## monoclinic GeSi11 (Cm, monoclinic), -1.6% (001) biaxial strain
GGA-PBEsol results
strain energy per atom: 6.087 meV/atom
average in-plane stress (tensile positive): -3.045 GPa

## AlBN2 (Imm2), +0.8% uniaxial strain along [010]
r²SCAN+D3(BJ) results
volume: 9.6 Å^3/atom

## trigonal Ga6NP3Sb2 (P3m1, trigonal), in the Al6NP3Sb2 lattice
SCAN results
remark: doubtful
density of states within about 0.4 eV of the Fermi energy: 0.070 states/eV per atom

## orthorhombic MnFePd3Ni3 (Pmmm, orthorhombic), at a pressure of 1.5 GPa
GGA-PBEsol results
volume: 12.4 Å^3/atom

## CdZnO2 (Cm), +1% uniaxial strain along [010], other dimensions held
GGA-PBE results
mean nearest-neighbor separation: 2.057 Å
min. O–1NN distance: 1.990 Å
distance from oxygen to the furthest atom in its first coordination sphere: 2.232 Å

## trigonal CoAgGa (P3m1, trigonal), spin-unpolarized
GGA-PBE results
calculated energy gap: 0.00 eV

## orthorhombic CdZnSnO4 (Imma, orthorhombic)
GGA-PBEsol results
remark: doubtful
hole effective mass mh* harmonically averaged over directions: 1.923 m₀

## RbAlPBr (Cc), +1.5% biaxial strain in the (100) plane
GGA-PBEsol results
strain energy per atom: 1.236 meV/atom
average in-plane stress (tensile positive): 0.452 GPa

## trigonal Hf2NbO6 (P-3m1, trigonal), -1.5% (0001) biaxial strain
r²SCAN results
unit-cell parameter a: 3.483 Å
length of lattice vector c: 8.913 Å
volumetric mass density: 9.678 g cm⁻³
mean nearest-neighbor separation: 2.150 Å
min. O–1NN distance: 2.145 Å
distance from oxygen to the furthest atom in its first coordination sphere: 2.505 Å

## trigonal GaAlN2 (P3m1, trigonal), -1% (0001) biaxial strain
GGA-PBEsol results
volume: 10.8 Å^3/atom

## rhombohedral KAgBrI (R3m, rhombohedral), at a pressure of 0.5 GPa
GGA-PBE results
volume: 32.9 Å^3/atom

## rhombohedral Ga2Al3P3As2 (R3m, rhombohedral)
PET-OMat-S (machine-learned potential) results
lowest Γ-point phonon frequency excluding acoustic modes (imaginary reported as negative): 49.24 1/cm

## hexagonal SiSn (P63mc, hexagonal), under uniaxial strain of +2% in the [1-100] direction, other dimensions fixed
GGA-PBE results
lowest Γ-point phonon frequency excluding acoustic modes (imaginary reported as negative): 50.26 1/cm

## monoclinic Pb2SiSe4 (P21/c, monoclinic)
GGA-PBEsol results
calculated minimum direct energy gap: 1.460 eV

## Ge5Si3 (P3m1), +3.6% uniaxial strain along [1-100]
PET-MAD-S 1.6 (machine-learned potential) results
volume: 22.2 Å^3/atom

## Nb2Se3Te, two-dimensional (2D) nanosheet, isotropic in-plane strain of +3%
r²SCAN results
remark: doubtful
work function Φ: 5.61 eV

## 4H-GeC (P63mc), -1% biaxial strain in the (0001) plane
MACE-MPA-0 (machine-learned potential) results
remark: without LO-TO splitting
highest phonon wavenumber at q = 0 (without LO–TO splitting): 696 1/cm

## L12 LaPd3 (Pm-3m), -3% biaxial strain in the (001) plane
PET-MAD-S 1.6 (machine-learned potential) results
volume: 17.9 Å^3/atom
experimental value: unstrained LaPd3 (Pm-3m): volume = 18.89 Å³/atom (diffraction)

## orthorhombic RuCo (Cmmm, orthorhombic)
r²SCAN results
remark: doubtful: it includes the strain energy of another functional's geometry
formation energy per atom: 0.28 eV atom⁻¹

## Ca2ZrTiO6 (P4mm)
revTPSS results
remark: doubtful: it includes the strain energy of another functional's geometry
formation energy per atom: -3.16 eV atom⁻¹

## monoclinic MgZn4O5 (C2/m, monoclinic), +0.75% [001] uniaxial strain
GGA-PBEsol results
strain energy per atom: 0.408 meV/atom
uniaxial stress σ (positive in tension): 1.819 GPa

## monoclinic HfZr2N3 (Cm, monoclinic), +2.4% [001] uniaxial strain
GGA-PBEsol results
density of states within about 0.4 eV of the Fermi energy: 0.259 states/eV per atom
strain energy per atom: 6.970 meV/atom
uniaxial stress σ (positive in tension): 7.892 GPa

## tetragonal ScGaP2O8 (P-4, tetragonal), +1% (001) biaxial strain
HSEsol results
remark: doubtful: it includes the strain energy of another functional's geometry
strain energy per atom: 0.023 meV/atom

## Pd2GeSi (P21/m)
PBEsol+SOC results
calculated energy gap: 0.00 eV